Simulation summary

compound	symmetry	case	theory	remark	E_vac − E_CBM [eV]	experiment
(100) orthorhombic ZrS2 surface	Pca21	6.4 Å film	r²SCAN	-	3.1	-
(11-20) trigonal CdSiCTe surface	P3m1	5.8 Å film	GGA-PBEsol	-	4.5	-
(11-20) rhombohedral AsP surface	R3m	5.4 Å film	revTPSS	-	4.7	-
triclinic GaIn2Se3	P1	two-dimensional crystal, 2 layers	r²SCAN	-	4.2	-
rhombohedral Sc2Se2Te	R-3m	two-dimensional crystal, 1 layer	r²SCAN	-	4.6	-
Ga3In3SeS2Te3	-	two-dimensional crystal	PBEsol+D3(BJ)	doubtful	4.5	-
trigonal MoSeTe	P-3m1	two-dimensional crystal, 2 layers	rev-vdW-DF2	-	4.6	-
(100) monoclinic GaAlAg2As2I2 surface	C2	6.1 Å film	GGA-PBEsol	-	3.7	-
(010) monoclinic VNbO5 surface	Cm	5.5 Å film	HSE03	-	4.5	-
AlTaO4	C2/m	(100) surface, 5.8 Å film	GGA-PBEsol	-	3.3	-
(110) zinc-blende BN surface	-	7.7 Å film	GGA-PBE	-	4.1	BN (cubic, F-43m): electron affinity -0.3 eV
(110) B3 AlP surface	-	3.9 Å film	GGA-PBE	-	3.8	-
HfZrO4	Pmmn	(010) surface, 5.4 Å film	GGA-PBEsol	-	2.4	-
(100) β-Ga2O3 surface	-	17.9 Å film	PBEsol+D3	-	4.9	electron affinity 4 eV (single crystal, (100) face, photoemission spectroscopy)
(10-10) trigonal Li2NaH3 surface	P-3m1	7.9 Å film	HSE06@PBE	-	1.2	-
(001) monoclinic GeSiO4 surface	P21	21.4 Å film	GGA-PBE	-	5.5	-
(11-20) rhombohedral AlBN2 surface	R3m	4.3 Å film	GGA-PBEsol	-	3.8	-
(11-20) trigonal GaInSb2 surface	P3m1	8.9 Å film	r²SCAN	-	3.8	-
(11-20) rhombohedral CdPbTe2 surface	R-3m	4.4 Å film	LDA	-	4.1	-
(11-20) rhombohedral SnSiGe2 surface	R3m	8.4 Å film, hydrogen-capped	LAK	-	3.3	-
monoclinic Bi2Br3I3	Cm	two-dimensional crystal, 1 layer	LDA	doubtful	4.3	-
(11-20) trigonal VNbN2 surface	P3m1	6.1 Å film	GGA-PBEsol	-	4.2	-
MoW2TeS3Se2	-	two-dimensional crystal	r²SCAN	doubtful	3.6	-
(11-20) trigonal AlGaInN3 surface	P3m1	6.5 Å film	GGA-PBEsol	-	4.3	-
Y2O3	-	(0001)-oriented slab, about 10 Å thick, with Ga for the outermost Y	GGA-PBEsol	-	2.6	-
(11-20) rhombohedral Al4P3As surface	R3m	5.9 Å film	HSE06+D3(BJ)	-	4.9	-
(11-20) rhombohedral Al2GaIn2P5 surface	R3m	4.0 Å film	GGA-PBEsol	-	3.7	-
(100) orthorhombic Cd2SSe surface	Pmn21	8.3 Å film	LDA	-	4.5	-
MoWSeS2Te	-	two-dimensional crystal	r²SCAN	doubtful	4.6	-
(11-20) rhombohedral AlGaO3 surface	R3c	9.7 Å film	PBE+D3(BJ)	-	4.6	-
1T-SnSe2	P-3m1	two-dimensional crystal, 3 layers	r²SCAN+D3(BJ)	-	5.3	SnSe2 (P-3m1): electron affinity 5.18 eV (n-type)